Simulation summary

MoMn2Al (space group Fm-3m), -1.5% biaxial strain in the (001) plane
functional: r²SCAN
remark: doubtful; without LO-TO splitting
maximum zone-center phonon frequency (no LO-TO splitting): 323 cm⁻¹

Bi$_{2}$OS$_{2}$ (space group P4/nmm), shear strain of +4.5% between the [001] and [100] directions
functional: LDA
elastic strain energy: 2.401 meV per atom
shear stress τ: 0.795 GPa

Sc$_{3}$Li$_{2}$Zn (space group P4/mmm)
functional: r²SCAN
C33: 55.91 GPa
C44: 31.84 GPa
ν (Hill average): 0.278
longitudinal sound velocity v$_{l}$ (polycrystalline): 5.147 km/s
shear sound speed (polycrystalline): 2.855 km/s
θ$_{D}$ from the mean sound velocity: 347.1 K

CrN (space group P$\bar{6}$m2)
functional: PBEsol
bulk modulus K: 392 GPa
experiment: CrN (Pnma): bulk modulus = 262 GPa (powder, 295 K, synchrotron XRD in a diamond-anvil cell)

Ga2Al3P5 (space group I-4m2), at 3 GPa
functional: HISS
remark: without LO-TO splitting
maximum zone-center phonon frequency (no LO-TO splitting): 510 cm⁻¹

ZrNi$_{2}$P$_{2}$ (space group I4/mmm)
functional: HSEsol
remark: without LO-TO splitting
maximum zone-center phonon frequency (no LO-TO splitting): 501 cm⁻¹

SrMgZn$_{2}$F$_{8}$ (space group Cmmm), +1.6% (001) biaxial strain
functional: r²SCAN
lowest zone-centre optic mode frequency (negative when imaginary): 40.31 cm⁻¹
mean clamped-ion dielectric constant: 2.182
mean long-wavelength refractive index: 1.477

VNbC2 (space group P-6m2), on the lattice of TaNbC2
functional: HSE06
lowest zone-centre optic mode frequency (negative when imaginary): 235.9 cm⁻¹